Simulation summary

When cubic boron arsenide (space group #216) (+2.25% biaxial strain in the (001) plane) is calculated with GW (G₀W₀@PBEsol), the calculated band gap is 1.3 eV. When unstrained BAs (zincblende, F-43m) is measured, the band gap is 1.82 eV. When PtS (platinum(II) sulfide) (space group #131) (-2.25% uniaxial strain along [001], other dimensions held) is calculated with HSE06, the calculated band gap is 1.8 eV. In experiments on unstrained PtS (P42/mmc), the band gap is 0.64 eV (thermal gap). When ZrAl3 (zirconium trialuminide) (space group #221) (on the lattice of ZrIr3) is calculated with r2SCAN, the calculated band gap is 0.0 eV. Experiment gives unstrained ZrAl3 (tetragonal, I4/mmm) a band gap of 0 eV (a metal, no gap). We ran PBEsol on ordered In0.5Al0.5P (space group #115) (+1.6% uniaxial strain along [110]) and found that its calculated band gap is 1.4 eV. In experiments on In0.5Al0.5P (alloy, F-43m), the smallest direct gap is 2.61 eV (film, 6e+17 carriers per cm³, p-type cladding layer in laser structure, photoreflectance). When rock-salt BaSe (space group Fm-3m) (-1% biaxial strain in the (001) plane) is calculated with GW (G₀W₀@PBE), the calculated band gap is 3.0 eV. When unstrained BaSe (Fm-3m) is measured, the band gap is 3.58 eV. When PbF2 (space group Fm-3m) (at 20 GPa) is calculated with PBEsol, the calculated band gap is 4.2 eV. Measurements on PbF2 (CaF2 type, Fm-3m) at ambient pressure find a band gap of 5.0 eV (approximate). When B2AlN3 (space group I-4m2) is calculated with PBEsol+D3, the calculated band gap is 3.0 eV. We ran GW (G₀W₀@PBE) on MgZn2O3 (space group #156) (+1.5% uniaxial strain along [0001]) and found that its calculated band gap is 2.6 eV. Experimentally, MgZn2O3 (alloy, P63mc) has a band gap of 3.99 eV (film, optical transmission). We ran LDA on TiSiC2 (space group #156) (-2% uniaxial strain along [0001]) and found that its calculated band gap is 1.0 eV. When rutile tin dioxide (space group #136) (+3% biaxial strain in the (001) plane, other dimensions held) is calculated with PBEsol, the calculated band gap is 0.4 eV. Experimentally, SnO2 (P42/mnm) has a band gap of 3.5 eV (n-type electrode). When rock-salt titanium carbide (-1.5% uniaxial strain along [111]) is calculated with PBE, the calculated band gap is 0.0 eV. When zinc-blende ZnS (space group F-43m) (at 1.5 GPa) is calculated with PBE0@PBE, the calculated band gap is 4.2 eV. Experiment gives ZnS (zincblende, F-43m) at ambient pressure a band gap of 3.7 eV (300 K). When half-Heusler ScNiSb (space group F-43m) (at 2.5 GPa) is calculated with GW (G₀W₀@PBE), the calculated band gap is 0.7 eV. Measurements on ScNiSb (F-43m) at ambient pressure find a band gap of 0.38 eV (Arrhenius fit of resistivity). When ordered K0.5Na0.5H (space group #123) is calculated with r2SCAN, the calculated band gap is 3.0 eV. When SrRu2P2 (space group I4/mmm) is calculated with LDA (VWN), the calculated band gap is 0.0 eV. We ran r2SCAN on AgCuAl2 (space group #187) and found that its calculated band gap is 0.0 eV. When defect chalcopyrite HgGa2Te4 (space group I-4) is calculated with HSE06@PBE, the calculated band gap is 1.4 eV. We ran PBE0@PBE on antifluorite Na2Se (space group Fm-3m) (+0.5% biaxial strain in the (111) plane) and found that its calculated band gap is 3.6 eV. We ran LAK on ordered Ge0.25Si0.75 (space group #115) (+3% shear strain between [110] and [001]) and found that its calculated band gap is 0.8 eV. When ZnSe (zinc selenide) is calculated with GW (G₀W₀@PBE), the calculated band gap is 2.1 eV. In the lab, it shows a band gap of 2.7 eV (p-type). We ran PBEsol on K2PtBr4 (space group P4/mmm) and found that its calculated band gap is 1.4 eV. When half-Heusler lithium zinc nitride (-1.5% biaxial strain in the (111) plane) is calculated with PBE0@PBE, the calculated band gap is 2.6 eV. In experiments on unstrained LiZnN (F-43m), the band gap is 1.91 eV (at an unstated temperature). When ordered Sc0.5In0.5N (space group #160) (+2.25% uniaxial strain along [11-20]) is calculated with PBEsol, the calculated band gap is 1.2 eV. When wurtzite cadmium sulfide (space group #186) is calculated with TASK, the calculated band gap is 2.7 eV. Measurements on it find a band gap of 2.4 eV (greenockite).